Computed values

Task: estimate the RPBE result for the In_Si defect in X1-La₂SiO₅ (1 in every 4 substituted).
Answer: M_tot per cell 1 μ_B and highest spin magnetic moment among all atomic sites 0.337 μ_B

Q: What does r²SCAN give for the neutral V_N defect (next to 2 Mo and 4 Nb) in NbMoN₂ (space group Pmm2) (32 atoms per supercell, pure elements as reference)?
A: The E_f is 2.75 eV.

Task: estimate the PBE0@PBE result for an orthorhombic MgSiN₂(010) slab (12.9 Å thick film).
Answer: electron affinity (EA) 1.77 eV

Q: What does GGA-PBE give for the O_N defect (next to 6 Zr) in Zr₂NbN₃ (space group P3̄m1) (1 in every 12 substituted) (remark: doubtful: it includes the strain energy of another functional's geometry)?
A: The substitutional energy is -1.38 eV.

Task: estimate the PBE+D3(BJ) result for NbMo₂WTe₈ (space group Pm).
Answer: atomic volume 24.5 A^3/atom

Task: estimate the r²SCAN result for BaNCSCl (space group P2₁/m).
Answer: atomic volume 23.5 A^3/atom
Experiment gives BaNCSCl (P21/m) a volume of 23.32 Å³/atom (diffraction).

Task: estimate the DFT-LDA result for GaAlO₃ (space group R3̄).
Answer: theoretical widest DOS gap near the Fermi level E_F 4.091 eV and theoretical E_gap (HOMO-LUMO) 4.091 eV
In the lab, GaAlO3 (alloy, R-3c) shows a band gap of 6.45 eV (film, XPS energy-loss onset).

Task: estimate the GGA-PBE result for a TiMoAl₆(010) slab (space group C2/m) (7.6 Å thick film).
Answer: density of states within about 0.2 eV of the Fermi energy 0.649 states/eV per atom